First-principles data

| Crystal | Symmetry | System | Method | Remark | Result | expt. |
|---|---|---|---|---|---|---|
| Ca1 I4 In2 | C2/m, No. 12 | - | HSEsol | doubtful | directionally averaged hole effective mass (harmonic mean) 2.187 mₑ | - |
| Cs3 Nb1 O2 S2 | Imm2, No. 44 | - | vdW-DF3-opt1 | doubtful | directionally averaged hole effective mass (harmonic mean) 2.817 mₑ | - |
| RbAuC2 | P42/mmc | - | rMGGAC | doubtful | directionally averaged hole effective mass (harmonic mean) 0.774 mₑ | - |
| Ac2 I2 Si1 | P-3m1, No. 164 | ε_biax = +2% in the (0001) plane | DFT-LDA | - | directionally averaged hole effective mass (harmonic mean) 0.445 mₑ | - |
| K3 O4 Sb1 | P-43n, No. 218 | ε_biax = -4.5% in the (001) plane | DFT (PBEsol) | doubtful | directionally averaged hole effective mass (harmonic mean) 4.282 mₑ | - |
| Al4 As4 Hg1 S1 | R3m, No. 160 | at the lattice parameters of HgGa4As4S | DFT (PBEsol) | - | directionally averaged hole effective mass (harmonic mean) 0.222 mₑ | - |
| C2 N2 Se3 | Pnma, No. 62 | 1 GPa | HSE06+D3(BJ) | doubtful | directionally averaged hole effective mass (harmonic mean) 1.212 mₑ | - |
| corundum-type In2O3 | R-3c | +2.25% shear strain between [1-100] and [11-20] | HSE06 hybrid DFT | doubtful | directionally averaged hole effective mass (harmonic mean) 1.485 mₑ | - |
| Cs2CoSeSF | Cm | +1% uniaxial strain along [11-20] | r2SCAN meta-GGA | doubtful | directionally averaged hole effective mass (harmonic mean) 2.380 mₑ | - |
| NiTa2O6 | P-421m | - | r2SCAN meta-GGA | doubtful | directionally averaged hole effective mass (harmonic mean) 6.289 mₑ | - |
| LaClAt2 | R3m | - | r2SCAN+D3(BJ) | - | directionally averaged hole effective mass (harmonic mean) 0.533 mₑ | - |
| C5H3I2N | Fmm2, No. 42 | 1 GPa | DFT-LDA | - | directionally averaged hole effective mass (harmonic mean) 0.788 mₑ | - |
| ordered Hf0.25Zr0.75O2 | C2/m, No. 12 | at the lattice parameters of HfTi3O8 | AM05 | doubtful: a control may not isolate what it is meant to, or may not be quite as described | directionally averaged hole effective mass (harmonic mean) 1.605 mₑ | - |
| Ca2OF2 | P-3m1 | - | DFT (PBEsol) | doubtful | directionally averaged hole effective mass (harmonic mean) 2.242 mₑ | - |
| Cl6 K1 Na1 Sr2 | R3, No. 146 | - | HSE06 hybrid DFT | doubtful | directionally averaged hole effective mass (harmonic mean) 2.264 mₑ | - |
| Mg2Ga2O5 | P63/mmc | - | r2SCAN meta-GGA | doubtful | directionally averaged hole effective mass (harmonic mean) 3.094 mₑ | - |
| As1 In1 S4 | I-4, No. 82 | - | SCAN+rVV10 | - | directionally averaged hole effective mass (harmonic mean) 0.901 mₑ | - |
| Ag2 Ge1 O4 Pb1 | I222, No. 23 | - | DFT (PBEsol) | - | directionally averaged hole effective mass (harmonic mean) 0.853 mₑ | - |
| FeSi2 | Cmce | -1% biaxial strain in the (010) plane | mTASK | - | directionally averaged hole effective mass (harmonic mean) 0.280 mₑ | unstrained FeSi2 (Cmce): hole mass 0.9 m_e (multi-band fit to Udono's measured conductivity) |
| Ca1 Pb2 Se4 Sr1 | Imma, No. 74 | - | r2SCAN meta-GGA | doubtful | directionally averaged hole effective mass (harmonic mean) 0.625 mₑ | - |
| ordered Hg0.2Zn0.8Te | R3m, No. 160 | +2% uniaxial deformation along [0001], cell otherwise fixed | r2SCAN meta-GGA | - | directionally averaged hole effective mass (harmonic mean) 0.232 mₑ; strain-induced change in total energy 3.149 meV per atom; uniaxial stress (+ tensile, − compressive) 1.729 GPa | - |
| ordered AlP0.2As0.8 | Imm2, No. 44 | - | r2SCAN meta-GGA | doubtful: two programs disagree under PBEsol | directionally averaged hole effective mass (harmonic mean) 0.290 mₑ | - |
| Be3 Cd1 Hg3 S7 | R3m, No. 160 | - | DFT (PBEsol) | doubtful: the gap is so narrow that the bands may be inverted | directionally averaged hole effective mass (harmonic mean) 0.218 mₑ | - |
| SrTiP2O8 | C2/c | - | DFT (PBEsol) | doubtful | directionally averaged hole effective mass (harmonic mean) 4.327 mₑ | - |